Calculated properties

SnPd₂Ni₂Ag [Imm2] by GAM → computed band gap Eg 0.00 eV
Pb₆S₅Te [P2/m], (110) surface, 7.3-Å-thick slab by HSEsol+SOC → computed band gap Eg 1.35 eV
NbReS4 [P-1], sheet, 1 layer by HSE06+D3(BJ) (remark: doubtful) → computed band gap Eg 0.62 eV [experiment: NbReS4 (alloy, P-6m2): optical gap 1.03 eV (1 layer, FTIR absorption onset)]
NaLi2CrO4 [I-42m], (100) surface, 10.0 Å film by WC → computed band gap Eg 0.00 eV
ZnRh₂Y₂ [Immm], (010) surface, 11.6-Å-thick slab by HISS → computed band gap Eg 0.00 eV
In4GaAs4Sb [Cm], (010) surface, 6.5 Å film by HISS → computed band gap Eg 1.08 eV
Sn₅BaTe₆ [C2/m], (010) surface, 20.4-Å-thick slab by HSE06 → computed band gap Eg 0.73 eV
Sn₂Pb₂TeS₃ [P4/mmm] by HSE12s → computed band gap Eg 0.00 eV
ordered Bi₂S₂.₅Se₀.₅ [C2/m] by HSE12s → computed band gap Eg 1.01 eV
TlRbI₂ [R3̄m] by PBEsol → computed band gap Eg 2.92 eV
Al₃Mn₃SiGe₂ [Fmm2] by SCAN → computed band gap Eg 0.85 eV
IrFe₂ [C2/m], (110) surface, 5.3-Å-thick slab by r²SCAN → computed band gap Eg 0.00 eV
GaIn₅As₂Sb₄ [C2], (100) surface, 6.7-Å-thick slab by r2SCAN+D3(BJ)-ATM → computed band gap Eg 0.48 eV
PtIr₃ [R3̄m], (112̄0) surface, 8.2-Å-thick slab by HSE06 → computed band gap Eg 0.00 eV
PtTe₅, (100) surface slab, ~10 Å thick, outermost Te replaced by Se by HSE12s+SOC → computed band gap Eg 0.00 eV
Zr₂HfS₃Se₃ [R3], nanosheet, 3 layers thick by HSE06+D3 → computed band gap Eg 1.34 eV
LiCaBi [Pnma], (100) surface, 3.8 Å film by r2SCAN+D3(BJ)-ATM → computed band gap Eg 1.24 eV
tin arsenide (SnAs), (101̄0) surface slab, ~10 Å thick, outermost As replaced by Sb by HSE06 → computed band gap Eg 0.00 eV
Ga₄Zn₃Mg₂ [Fmmm], (110) surface, 6.6-Å-thick slab by HISS → computed band gap Eg 0.00 eV
Ta3W4Mo2 [P-3m1] by vdW-DF-C09 → computed band gap Eg 0.00 eV
Co₂Sc₂Si [C2/c] by r2SCAN+rVV10 → computed band gap Eg 0.00 eV
K2AgNiBr6 [R-3] by HSE06 → computed band gap Eg 0.00 eV
CoRu₄Hf₅ [P4/mmm] by LDA → computed band gap Eg 0.00 eV
CdZn₃Zr₈O₂ [P1] by r²SCAN → computed band gap Eg 0.00 eV